DFT results

crystal, space group, system, functional, remark, result, experiment
CuCrS2, R3m, -, LAK, -, max. atomic spin moment ms 3.038 μB, "ordered moment 2.37 μB (for Cr, by neutron diffraction)"
tetragonal Mn₃Lu₄O₁₂, I4/mmm, -, r²SCAN, -, max. atomic spin moment ms 2.810 μB, -
orthorhombic CoRb₂C₂O₆, Fdd2, -, PBE+U, -, max. atomic spin moment ms 2.700 μB, -
Re6Co2PbO18, R-3m, -, r²SCAN, -, max. atomic spin moment ms 2.050 μB, -
Ba3MnNbO7, Aea2, -, PBE+U, -, max. atomic spin moment ms 3.930 μB, -
H₂FeO₂, -, 2D form, r²SCAN, -, max. atomic spin moment ms 3.674 μB, -
rhombohedral Ni₃Li₄TeO₈, R3̄m, -, r²SCAN, -, max. atomic spin moment ms 1.650 μB, -
MnSb2F12, -, "sheet, +1.5% uniaxial strain in its plane, at right angles to a shortest lattice vector, other dimensions held", r2SCAN+rVV10, -, max. atomic spin moment ms 4.260 μB, -
trigonal Fe₂Pd₃Ge₄O₁₄, P321, -, r²SCAN, -, max. atomic spin moment ms 3.900 μB, -
hexagonal SnAl₃Ga₂Eu₅, P6̄m2, -, PBE+U, -, max. atomic spin moment ms 6.770 μB, -
monoclinic H₄CuO₂Cl₂, C2/m, -, GGA-PBE, not the ground state, max. atomic spin moment ms 0.619 μB, -
Li2MnF5, C2/c, -, PBEsol+U, not the ground state, max. atomic spin moment ms 3.693 μB, -
tetragonal ZnCuO₂, P4̄m2, -, HSE03, -, max. atomic spin moment ms 0.643 μB, -
spinel cobalt chromite, Fd3̄m, -2.4% biaxial strain in the (001) plane, GGA-PBEsol, -, max. atomic spin moment ms 2.713 μB; strain-induced change in total energy 9.070 meV/atom; mean biaxial stress (tension positive) -5.696 GPa, -
rhombohedral PtCrCs₄F₁₂, R3̄m, -, r²SCAN, -, max. atomic spin moment ms 1.683 μB, -
monoclinic Cu₉MnSrP₄, C2/m, -, GGA-PBE, -, max. atomic spin moment ms 3.120 μB, -